Simulation summary

Li(H2SeO3)(HSeO3) (space group Pc), on the r2SCAN structure by G₀W₀@HSE06 -> calculated energy band gap 7.72 eV; vs observed: optical gap = 4.9 eV (single crystal, 298 K, approximate value, optical absorption edge)
cubic double perovskite NbAlSr2O6 by r2SCAN0 -> calculated energy band gap 5.73 eV
CoCO3 (space group R-3c) by GGA-PBEsol -> calculated energy band gap 0.00 eV
cubic perovskite TiSrO3 by B3LYP -> calculated energy band gap 3.61 eV; vs observed: band gap = 3.2 eV (bulk)
ZrI3 (space group Pmmn) by r2SCAN-L -> calculated energy band gap 0.39 eV
tetragonal TlSe (space group I4/mcm), structure from r2SCAN with the rVV10 vdW correction by G₀W₀@r2SCAN -> calculated energy band gap 0.74 eV; vs observed: band gap = 0.74 eV
scheelite-type SrMoO4 (space group I41/a) by B3LYP -> calculated energy band gap 5.62 eV
tetragonal AuCsCl3 perovskite (space group I4/mmm), structure from r2SCAN with the rVV10 vdW correction by G₀W₀@r2SCAN -> calculated energy band gap 1.14 eV
antifluorite PbMg2 by rVV10 -> calculated energy band gap 0.00 eV
Ga3Fe (space group P4_2/mnm) by r2SCAN-L -> calculated energy band gap 0.55 eV
CrK2O4 (space group Pnma) by BLYP (remark: it relaxed far from the starting structure) -> calculated energy band gap 2.85 eV
inverse spinel In2MgS4 (space group Imma), r2SCAN-optimized structure by an optimally tuned hybrid with spin-orbit coupling -> calculated energy band gap 2.43 eV